{"formula": "NiZnAs", "sg": "#129", "case": "neutral Zn_Ni defect, 24-atom cell", "xc": "r2SCAN meta-GGA", "density of states within about 0.4 eV of the Fermi level [states/eV per atom]": 0.351}
{"formula": "MgPrGa", "sg": "P-62m", "xc": "r2SCAN meta-GGA", "volume [Å³/atom]": 25, "lab value": "volume = 24.39 Å³/atom (diffraction)"}
{"formula": "Rh2In2Sn(10-10) surface", "sg": "#164", "case": "11.5 Å film", "xc": "r2SCAN meta-GGA", "work function [eV]": 4.5}
{"formula": "NbWTe4", "case": "2D form", "xc": "DFT-LDA", "density of states within about 0.4 eV of the Fermi level [states/eV per atom]": 0.664}
{"formula": "Fe2Mo(10-10) surface", "sg": "#194", "case": "4.0 Å film", "xc": "PBEsol+SOC", "density of states within about 0.2 eV of the Fermi level [states/eV per atom]": 1.371, "largest spin moment on one atom [μB]": 2.469, "largest orbital moment on one atom, in size [μB]": 0.090}
{"formula": "wurtzite GaP", "sg": "#186", "case": "Co_Ga defect, 1 in 18", "xc": "DFT-LDA", "remark": "doubtful: it includes the strain energy of another functional's geometry", "substitution energy [eV]": 1.7}
{"formula": "La2Rh3AuSb4", "sg": "P-4m2", "xc": "r2SCAN meta-GGA", "lattice constant a [Å]": 4.635, "lattice constant c [Å]": 10.43}
{"formula": "CuSiO3", "sg": "Pmma", "case": "P substituting for O (2-fold site), 1 in 18", "xc": "HSE06+D3(BJ)", "remark": "not the ground state", "theoretical gap between filled and empty levels [eV]": 1.466, "net spin moment of the cell [μB]": 7, "largest spin moment on one atom [μB]": 0.833}